GGA-PBEsol gives tetragonal NiRuCu2 (No. 139) (remark: without LO-TO splitting) a top optical phonon of 273 cm-1. Experimentally, unstrained SrMg2Sb2 (P-3m1) has a volume of 29.96 Å³/atom (diffraction). GGA-PBEsol predicts that trigonal SrMg2Sb2 (No. 164) (-1% biaxial strain in the (0001) plane) has a volume of 29 Å³/atom. GGA-PBEsol predicts that cubic WRe (No. 221) has a density of 20.27 g/cm³, a mean distance to the nearest neighbour of 2.700 Å, a lattice constant a of 3.118 Å and a mean distance from the Re site to its 8 nearest neighbours of 2.700 Å. DFT-LDA gives TiMoZrC (P63mc) (remark: doubtful: it includes the strain energy of another functional's geometry) an energy of formation of -0.3 eV/atom. PET-OMAD-S (machine-learned potential) gives rhombohedral ScGaN2 (No. 166) an elastic constant C44 of 77.65 GPa, a Poisson's ratio (Hill average) of 0.306, a longitudinal speed of sound in a polycrystal of 7.785 km/s, a transverse speed of sound in a polycrystal of 4.113 km/s and an elastic Debye temperature of 629.6 K. DFT-LDA gives rhombohedral InBNAs (No. 160) a density of states within about 0.2 eV of the Fermi level of 0.037 states/eV per atom. r²SCAN predicts that cubic cesium hexachloroplumbate(IV) (No. 225) (on the lattice of Cs2PtCl6) has a mean distance to the nearest neighbour of 2.787 Å and a mean distance from the Pb site to its 6 nearest neighbours of 2.541 Å. GGA-PBE predicts that rocksalt hafnium monocarbide (No. 225) (at 4 GPa) has a volume of 12 Å³/atom. GGA-PBEsol gives tetragonal RuCuAl (No. 107) (on the lattice of NiCuAl) (remark: without LO-TO splitting) a top optical phonon of 363 cm-1. GGA-PBEsol gives tetragonal HfZrCN (No. 123) an elastic Debye temperature of 623.0 K. PW91 gives rock-salt CaS (Fm-3m) (at 4 GPa) a mean electron mass of 0.39 m_e. When MgAgSb (I-4c2) at ambient pressure is measured, the volume is 22.27 Å³/atom (diffraction). PET-OMAD-S (machine-learned potential) predicts that gamma-magnesium silver antimonide (at 1.5 GPa) has a volume of 22 Å³/atom. GGA-PBEsol gives tetragonal GaBP2 (No. 115) (+3% biaxial strain in the (001) plane) a volume of 16 Å³/atom. When KTaO3 (Pm-3m) is measured, the electron mass is 0.8 m_e (perovskite, density-of-states, Seebeck coefficient). WC gives perovskite KTO a mean electron mass of 0.39 m_e. Experiment gives Ag3Mg (Pm-3m) a volume of 17.34 Å³/atom (diffraction). GGA-PBEsol gives L12 Ag3Mg (Pm-3m) a volume of 17 Å³/atom. r²SCAN predicts that tetragonal InMgBi (No. 129) has an energy of formation of -0.1 eV/atom.